DFT results

PBEsol run on hexagonal WSi2 [P6222] finished: volume = 13.4 Å^3/atom [experimental value: WSi2 (I4/mmm): volume 13.48 Å³/atom (diffraction)]
PBEsol+U run on rhombohedral bismuth iron oxide [R3c], at 3 GPa finished: magnetic moment = 0.00 μ_B/atom [experimental value: BiFeO3 (perovskite): saturation moment per atom 0.01 μB (in a saturating field, 5 K, weak ferromagnetism of canted antiferromagnet, epitaxial film, SQUID magnetometry)]
PBE run on half-Heusler HfPtGe finished: bulk modulus = 150 GPa
PBEsol run on MgInP2C2 [Pmm2] finished: volume = 16.6 Å^3/atom
PET-MAD-S 1.6 (machine-learned potential) run on rhombohedral ordered RuGe0.75Si0.25 [R3] finished: G_VRH = 68.08 GPa, Hill-averaged Young's modulus = 178.2 GPa, elastic stiffness constant C11 = 263.3 GPa, elastic stiffness constant C12 = 109.3 GPa, elastic stiffness constant C13 = 90.57 GPa, elastic stiffness constant C33 = 287.1 GPa
MS2 run on WNI, two-dimensional (2D) nanosheet finished: electronic density of states near the Fermi level (within about 0.2 eV) = 0.607 states/eV per atom
PW91 run on tetragonal Ge2ZrSnO6 [I4mm] finished: harmonic mean of the directional hole effective masses = 2.019 m_0
PBEsol0 run on orthorhombic SnCdO2 [Cmc21] finished: calculated Eg^dir = 2.795 eV
LDA run on hexagonal boron nitride, -0.8% uniaxial strain along [11-20] finished: energy difference ΔE with respect to the unstrained lattice = 1.530 meV atom⁻¹, uniaxial stress σ (positive in tension) = -7.194 GPa
PBE+D3(BJ) run on monoclinic ScSbSeTe2 [Cm] finished: harmonic mean of the directional hole effective masses = 0.626 m_0
PBEsol run on monoclinic TiInN2 [C2/m], +1% uniaxial strain along [010], other dimensions held finished: electronic density of states near the Fermi level (within about 0.2 eV) = 0.424 states/eV per atom
PET-OMAD-S (machine-learned potential) run on rhombohedral W3Mo4 [R3m], +0.75% uniaxial strain along [0001] finished: volume = 15.5 Å^3/atom